DFT results

We ran HLE16 on CdI2-type NiO2 and found that its strong optical absorption onset E_onset at 10 μm⁻¹ is 1.399 eV, its reflectance at 589 nm is 59.24 %, its index of refraction n for 589 nm light is 4.525, its Im(ñ) at 589 nm is 3.726, its index of refraction n for 193 nm light is 1.034 and its Im(ñ) at 193 nm is 1.759.
When Cu on the Ag site (Cu_Ag) (4-fold site) in Ag5CaF8 (space group I-4) (substituted fraction x = 1/10) is calculated with MACE-MPA-0 (machine-learned potential) (remark: doubtful), the ΔE_sub is -0.80 eV.
When a (11-20)-oriented slab of Zn2HgS3 (about 8 Å thick, orientation given in the ordered crystal's axes, with selenium in place of the outermost sulfur) is calculated with hybrid DFT (HSE06), the calculated band gap is 2.65 eV.
We ran optPBE-vdW on Mn on the Zr site (Mn_Zr) in ZnAuZrSc (space group P4mm) (substituted fraction x = 1/8) and found that its density of states N(E) averaged over approximately E_F ± 0.4 eV is 0.856 states/eV per atom, its spin polarisation near the Fermi level is -3.59 %, its total spin magnetic moment of the cell is 4.106 μ_B and its largest on-site spin moment is 3.706 μ_B.
When Mg6IrPd2 (space group P-3m1) is calculated with SevenNet-l3i5 (machine-learned potential), the lowest zone-center optical phonon frequency (negative if imaginary) is 45.74 cm⁻¹.
When the (0 0 1) face of Bi4Pt2Rh (space group C2/m) (film thickness 12.1 Å) is calculated with DFT (PBEsol), the E_surf is 1.13 J/m^2.
We ran N12 on orthorhombic CuGeO3 (remark: not the ground state; doubtful) and found that its calculated widest DOS gap near the Fermi level E_F is 0.279 eV. As measured, it has an optical gap of 3.5 eV (roughly, at an unstated temperature, from the absorption edge).
We ran DFT (PBEsol) on the (1 1 0) face of ordered Hg0.5Zn0.5Te (space group I-42d) (film thickness 8.9 Å) and found that its E_surf is 0.24 J/m^2.